At the r²SCAN level, Pt2Sn [I4/mmm] shows a resistivity times mean free path, ρλ (in the basal plane) of 10.99 10⁻¹⁶ Ω m² and a resistivity times mean free path, ρλ (along c) of 7.815 10⁻¹⁶ Ω m².
According to GGA-PBEsol, AlGaTe$_{3}$ [R3c, rhombohedral] has a bulk modulus of 57 GPa.
According to OFR2, ordered SnS$_{0.25}$Se$_{0.75}$ [R$\bar{3}$m, rhombohedral] has a volume of 25.7 Å³ per atom.
According to HSE06+D3, oxygen (O) [Cmcm, orthorhombic] (at a pressure of 1.5 GPa) has a volume of 11.2 Å³ per atom.
According to r²SCAN, AgLiSc$_{2}$Te$_{4}$ [I$\bar{4}$, tetragonal] has a static permittivity of 8.9.
According to HISS, AgCuFr$_{2}$S$_{4}$ [Amm2, orthorhombic] has a shear modulus (Hill average) of 5.69 GPa, a Young's modulus (Hill average) of 15.38 GPa, a highest zone-centre vibration of the computed cell of 414.8 cm⁻¹, a Poisson's ratio (Hill average) of 0.350, a longitudinal speed of sound in a polycrystal of 2.458 km/s and a transverse speed of sound in a polycrystal of 1.180 km/s.
At the r²SCAN level, rutile SnO2 [P42/mnm] (-2% biaxial strain in the (110) plane) shows a strain normal to the (110) plane of 0.795 %.
At the HSE level, ordered Ga$_{0.25}$Al$_{0.75}$N [C2/m, monoclinic] ((001)-plane biaxial strain: -3%, cell clamped out of plane) shows a calculated smallest direct gap of 5.705 eV. Experiment gives Ga0.25Al0.75N (alloy, wurtzite, P63mc) a band gap of 5.25 eV (film, 300 K, deep-UV photoluminescence).
At the GGA-PBEsol level, Cd$_{4}$Co [I4/m, tetragonal] (ε$_{biax}$ = +0.75% in the (001) plane) shows a volume of 18.2 Å³ per atom.
At the HSE level, zirconium monogermanide (ZrGe) [Cmcm, orthorhombic] (ε$_{biax}$ = -3% in the (001) plane) shows a lowest optical phonon at the zone centre (negative if imaginary) of 106.7 cm⁻¹.
At the rev-vdW-DF2 level, HfZr4 [Immm] shows a volume of 22.8 Å³ per atom.
According to MACE-MPA-0 (machine-learned potential), AgBi$_{4}$Ni [P4/mmm, tetragonal] has a shear modulus (Hill average) of 10.44 GPa, a Young's modulus (Hill average) of 29.47 GPa, an elastic constant C11 of 69.46 GPa, an elastic constant C12 of 58.73 GPa, an elastic constant C13 of 41.75 GPa and an elastic constant C33 of 76.59 GPa.
According to PET-MAD-S 1.6 (machine-learned potential), In$_{2}$N$_{3}$Sc [P3m1, trigonal] has a volume of 15.3 Å³ per atom.
According to SevenNet-l3i5 (machine-learned potential), AuHf$_{2}$Ru [Fm$\bar{3}$m, cubic] (cell parameters taken from Hf$_{2}$RuCu) has a lowest optical phonon at the zone centre (negative if imaginary) of 55.90 cm⁻¹.
According to GGA-PBEsol, BaO$_{3}$Pd [R$\bar{3}$, rhombohedral] (cell parameters taken from CaPdO$_{3}$) has a calculated smallest direct gap of 0.687 eV.
At the GGA-PBEsol level, BaCs$_{2}$H$_{4}$ [I4/mmm, tetragonal] shows an energy of formation of -0.27 eV per atom.
According to r²SCAN, wurtzite aluminum nitride [P6$_{3}$mc, hexagonal] ([0001] axis strained uniaxially by -1%) has a volume of 10.3 Å³ per atom. In the lab, unstrained AlN (P63mc) shows a volume of 10.43 Å³/atom (diffraction).
At the HISS level, Ag$_{2}$MgSe$_{4}$Si [I$\bar{4}$2m, tetragonal] shows a calculated band gap of 2.28 eV.
According to PET-OMat-S+D3(BJ) (machine-learned potential), As$_{4}$BeHgSn$_{2}$ [I$\bar{4}$, tetragonal] has a lowest optical phonon at the zone centre (negative if imaginary) of 39.87 cm⁻¹, a mean lattice thermal conductivity at 300 K of 3.816 W/(m K), a lattice thermal conductivity across the c axis at 300 K of 4.246 W/(m K), a lattice thermal conductivity along the c axis at 300 K of 2.956 W/(m K) and a mean lattice thermal conductivity at 300 K with a single isotope of each element of 3.876 W/(m K).
According to optB86b-vdW, AlCo$_{2}$CuPt$_{2}$ [P4mm, tetragonal] has a net moment of 0.54 μB per atom.
At the GGA-PBEsol level, AsGa$_{4}$In$_{3}$P$_{6}$ [R3m, rhombohedral] (cell parameters taken from In$_{3}$Al$_{4}$P$_{6}$As) shows a calculated smallest direct gap of 0.630 eV.
At the rVV10 level, SbAsTeSe2 [Cm] shows a calculated band gap of 0.33 eV.
At the r²SCAN level, Ag6In [C2/m] shows a volume of 17.9 Å³ per atom.
At the r²SCAN level, Al$_{6}$PdSc$_{2}$ [P$\bar{3}$m1, trigonal] shows an energy of formation of -0.53 eV per atom.
According to r²SCAN, NbRu2Al [Fm-3m] (+1.5% biaxial strain in the (001) plane) has a density of 8.995 g/cm³, a mean distance to the nearest neighbour of 2.683 Å, a shortest distance from Ru to its first shell of neighbours of 2.683 Å, a longest distance from Ru to its first shell of neighbours of 2.683 Å and a strain normal to the (001) plane of -0.972 %.
According to r²SCAN, ordered InP$_{0.5}$Sb$_{0.5}$ [C2/m, monoclinic] has a volume of 24.4 Å³ per atom.
According to RS-DDH, ordered Mg$_{0.2}$Zn$_{0.8}$S$_{0.6}$Te$_{0.4}$ [Imm2, orthorhombic] ([100] axis strained uniaxially by +2%) has a calculated smallest direct gap of 2.311 eV.
According to PBEsol+SOC, CoGa$_{2}$Nb [P4/mmm, tetragonal] has a net moment of 0.09 μB per atom.
According to r²SCAN, YNi3Al2 [Cmmm] has a volume of 14.7 Å³ per atom.
At the GGA-PBEsol level, TlTeO3F [P21/m] shows an energy of formation of -1.10 eV per atom.
At the GGA-PBEsol level, AlCsCuF$_{6}$ [C2, monoclinic] (cell parameters taken from CsAgAlF$_{6}$) (remark: without LO-TO splitting) shows a top optical phonon of 611 cm⁻¹.
According to HSE, TiV$_{3}$ [P4/mmm, tetragonal] has a density of states within about 0.2 eV of the Fermi level of 1.351 states/eV per atom and a mean Fermi velocity of 4.202 10⁵ m/s.